DFT results

crystal & symmetry & system & expt. & theory & remark & result \\
\hline
C1 N2 Ta3 Zr3 & P3m1 & lattice parameters set to Ta$_{3}$Nb$_{3}$CN$_{2}$ values & - & r2SCAN+SOC & - & density of states within about 0.2 eV of the Fermi energy 0.479 states/eV per atom \\
Hf4IrAu & P4/mmm & +1% uniaxial strain along [001] & - & HSE06 & - & calculated E$_{g}$ 0.0 eV \\
Ba1 Cu1 Ir2 & R3m & - & - & PET-OMat-S (machine-learned potential) & - & lowest optical-branch frequency at the BZ center (negative for an imaginary mode) 49.44 1/cm \\
Cd1 Cl3 Rb1 & P6$_{3}$/mmc & - & Cd1 Cl3 Rb1 (Pnma): volume 26.90 Å³/atom (diffraction) & r2SCAN-L & - & cell volume per atom 28 Å^3/atom \\
Si1 Ti1 & P4/mmm & lattice parameters set to TiAl values & unstrained Si1 Ti1 (Pnma): band gap 0 eV (metallic, no gap) & r2SCAN & - & calculated E$_{g}$ 0.0 eV \\
3R-TaSe$_{2}$ & R3m & under an applied pressure of 6 GPa & TaSe2 (P63/mmc) at ambient pressure: volume 21.58 Å³/atom (diffraction) & rVV10 & - & cell volume per atom 21 Å^3/atom \\
TaAu & P4/nmm & -2.4% uniaxial strain along [100] & - & PBEsol & doubtful & strain energy 7.126 meV atom⁻¹ \\
Al2 Ga1 N3 & Cmc2$_{1}$ & - & - & PET-OMAD-S (machine-learned potential) & without LO-TO splitting & highest-frequency Γ mode without LO–TO splitting 710 1/cm \\
Br4 Cl1 In3 Na2 & C2/m & - & - & PET-MAD-S 1.6 (machine-learned potential) & - & cell volume per atom 31 Å^3/atom \\
Al2 Ga1 In3 Sb6 & P31m & - & - & PBEsol & - & cell volume per atom 32 Å^3/atom \\
kotulskite (PdTe) & - & -2.25% uniaxial deformation along [0001], cell otherwise fixed & - & HSE06 & - & density of states within about 0.2 eV of the Fermi energy 0.381 states/eV per atom; mean Fermi velocity ⟨v$_{F}$⟩ 6.986 10⁵ m/s; strain energy 5.713 meV atom⁻¹; uniaxial normal stress (compression negative) -3.988 GPa \\
ordered Zn$_{0.8}$Hg$_{0.2}$O & I4/m & - & - & LDA & - & cell volume per atom 10 Å^3/atom \\
Pt3Al & Pm-3m & - & - & mBEEF & - & density of states within about 0.2 eV of the Fermi energy 0.571 states/eV per atom; mean Fermi velocity ⟨v$_{F}$⟩ 4.064 10⁵ m/s \\
RbK4AuP2 & R-3m & - & - & PET-MAD-S 1.6+D3(BJ) (machine-learned potential) & - & lowest optical-branch frequency at the BZ center (negative for an imaginary mode) 48.00 1/cm \\
Al1 As2 Ga3 Sb2 & R3m & [1$\bar{1}$00] axis strained uniaxially by +1% & - & LDA & - & cell volume per atom 25 Å^3/atom \\
Al1 Hf8 Pb3 & P422 & - & - & r2SCAN & - & formation energy from the elements -0.1 eV atom⁻¹ \\